r²SCAN+SOC predicts that ReWSe₄ (P3̄m1) has a calculated energy gap of 0.00 eV.
MS1 predicts that BiTe (Fm3̄m) has a mean atomic volume of 32.9 Å³ per atom. As measured, it has a volume of 33.85 Å³/atom (diffraction).
BEEF-vdW gives LaMnSiN (P4/nmm) (uniaxial strain ε = -3.6% along [001]) a density of electronic states g(E) within roughly 0.2 eV on either side of the Fermi level of 0.415 states/eV per atom, a spin polarization near the Fermi level of 10.30 %, a largest on-site spin moment of 1.588 μ_B, a magnetocrystalline anisotropy energy (MAE, easy axis positive) of 0.036 meV per atom, a MAE density (easy axis if positive) of 0.373 MJ/m³ and a μ_orb of the most magnetic element of 0.025 μ_B.
OFR2 gives CaCrRh₂ (P4/mmm) (at 6 gigapascals) a density of electronic states g(E) within roughly 0.2 eV on either side of the Fermi level of 0.632 states/eV per atom, a mean carrier speed at the Fermi energy of 3.799 10⁵ m/s, a spin polarization near the Fermi level of 28.96 % and a largest on-site spin moment of 2.119 μ_B.
DFT (PBEsol) predicts that CdHg₅ (P6̄2m) has a crystal density of 13.42 g/cc, a mean nearest-neighbour (NN) spacing of 3.140 angstrom, an a of 5.605 angstrom, a cell length c of 5.075 angstrom and a mean distance between the mercury site and the 12 closest atoms of 3.196 angstrom.
DFT (PBEsol) predicts that Ti₆Al₂C (Fm3̄m) has a magnetic moment of 0.21 μ_B/atom.
DFT (PBEsol) predicts that Fe₅Pt₄Ni (P4/mmm) has a frequency of the lowest Γ-point optical mode (negative values denote imaginary frequencies) of 48.10 cm-1.
DFT (r2SCAN) gives Ti₂NbCo₄Ge₄ (Immm) a mean atomic volume of 13.5 Å³ per atom.
DFT (PBEsol) gives MgZrCoIn (P42/mmc) a density of electronic states g(E) within roughly 0.4 eV on either side of the Fermi level of 0.728 states/eV per atom, a spin polarization near the Fermi level of 8.80 %, a largest on-site spin moment of 0.255 μ_B and a configurational energy (F4̄3m ordering taken as zero) of 139.0 meV per atom.
r²SCAN+D4 gives La₄In₅S₁₃ (Pbam) a mean atomic volume of 23.5 Å³ per atom. Experimentally, La4In5S13 (Pbam) has a volume of 23.38 Å³/atom (diffraction).
DFT (r2SCAN) gives Li2CuSbS4 (Pc) (-2% biaxial strain in the (001) plane) a calculated lowest direct band-gap energy E_dir of 1.296 eV.
DFT (PBEsol) predicts that Sr₃MnN₃ (P6₃/m) (ferromagnetic (0001) sheets with alternating magnetization) has a magnetic moment of 0.00 μ_B/atom.
DFT (r2SCAN) gives CoCrSb (Pnma) a density of electronic states g(E) within roughly 0.4 eV on either side of the Fermi level of 0.638 states/eV per atom, a spin polarization near the Fermi level of -3.21 % and a largest on-site spin moment of 3.545 μ_B.
MACE-MPA-0 (machine-learned potential) gives Hf2RuAl3 (P63/mmc) an arithmetic mean of the Voigt and Reuss shear moduli of 68.97 GPa, an E_VRH of 178.6 GPa, a c11 of 214.1 GPa, a c12 of 107.1 GPa, a c13 of 104.1 GPa and a c33 of 250.2 GPa.
hybrid DFT (HSE06) gives MgZr₃N (Pm3̄m) a mean atomic volume of 18.2 Å³ per atom.
Hartree-Fock gives SrGe2Br6 (C2/m) a calculated energy gap of 9.04 eV.